rock salt RbF by r²SCAN → bulk modulus B_0 30 GPa [experimental value: bulk modulus = 28 GPa (single crystal, from single-crystal elastic constants)]
Ca4Zr4Ge7SiO28 (P1) by r²SCAN → density 4.28 g/cc, decomposition energy (negative if stable) 6 meV/atom, cohesive energy (E_coh) 6.00 eV/atom
chalcopyrite ZnSiAs₂, silicon-on-zinc antisite by r²SCAN, against HSE06's band edges → donor ionization energy ΔE_D from the conduction band edge 0.51 eV, depth of the deepest CTL from the closest band edge 0.63 eV
MnNi4Zn3 (P4/mmm) by r²SCAN → density 8.61 g/cc, decomposition energy (negative if stable) 15 meV/atom, cohesive energy (E_coh) 3.53 eV/atom, electronic DOS g(E_F) 0.32 per eV per atom
Bi₂CoO₆ (P321, No. 150) by r²SCAN, with faces that a learned potential relaxed and DFT didn't → E_form of a 5 nm particle from MLFF-relaxed slabs not re-relaxed in DFT -0.987 eV/atom
Sc₂SiTe (P6₃/mmc, No. 194) by r²SCAN → bulk modulus B_0 73 GPa
TcAl4 (Cm) by r²SCAN → theoretical band gap E_g 0.00 eV
CaNiGe2 (Cmcm), (100) surface, no spin by GGA-PBEsol → workfunction 3.79 eV
Rb₃FeO₃ (C2/m, No. 12) by r²SCAN+U → E_form -1.59 eV/atom
Rh2As (Fm-3m) by r²SCAN → E_form -0.53 eV/atom
LiLaW2O8 (P-1), (100) surface by the study of adsorption in HSE06 (starting from r²SCAN's structures) → H₂O adsorption energy (HSE06) -0.80 eV, NH₃ adsorption energy (HSE06) -0.80 eV, E_ads(H₂O) − E_ads(NH₃) (HSE06) 0.00 eV
Si₂BSb (I4̄2d, No. 122) by r²SCAN → density 4.24 g/cc, decomposition energy (negative if stable) 143 meV/atom, cohesive energy (E_coh) 4.38 eV/atom
Mn₂Pt₆B (Fm3̄m, No. 225), neutral vacant manganese site, Mn-rich limit by r²SCAN → defect formation energy 2.70 eV
FeAs(112̄4) surface (P6₃/mmc, No. 194) by r²SCAN → E_surf 0.93 J/m²
benitoite-type BaSi₄O₉ by r²SCAN (remark: with most of the surface rearranged) → Wulff shape elongation 1, flatness of the crystal's equilibrium form 1.08, dominant facet family's share of the equilibrium crystal shape (ECS) area 74 %, weighted surface energy γ̄ (Wulff shape) 1.188 J/m², formation energy E_f of 5 nm NPs -2.977 eV/atom, ECS sphericity 0.92
K2Zn3Te4 (Ibam) by r²SCAN+rVV10 → bulk modulus B_0 24 GPa
Mg2GeN2 (P42/mbc) by GGA-PBEsol → volume 11.8 Å3/atom
Mn₂TiTe₄ (C2/m, No. 12) by r²SCAN+rVV10 → bulk modulus B_0 52 GPa
NiNb₃Se₆ (P6₃22, No. 182) by r²SCAN → volume 19.9 Å3/atom
W₃TeO₁₂ (P1, No. 1) by r²SCAN+rVV10 → density 7.40 g/cc, decomposition energy (negative if stable) 12 meV/atom, cohesive energy (E_coh) 5.84 eV/atom
TiMn₆Al₅ (Immm, No. 71) by r²SCAN → density 4.97 g/cc, decomposition energy (negative if stable) 16 meV/atom, cohesive energy (E_coh) 3.81 eV/atom, electronic DOS g(E_F) 0.46 per eV per atom
ordered Sr₀.₈Ca₀.₂O (R3̄m, No. 166) by a hybrid's calculation of manganese's light (HSE06 ΔSCF on r²SCAN+U's structure, scaled to measurement) → Mn²⁺ photoluminescence (PL) energy 2.128 eV
Ge3AsTe6 (P21/m), (001) surface by r²SCAN+D4 → E_surf 0.20 J/m²
L10 CuAu by r²SCAN → bulk modulus B_0 158 GPa [experimental value: CuAu (alloy, Fm-3m): bulk modulus = 163 GPa ((C11+2C12)/3 from measured elastic constants)]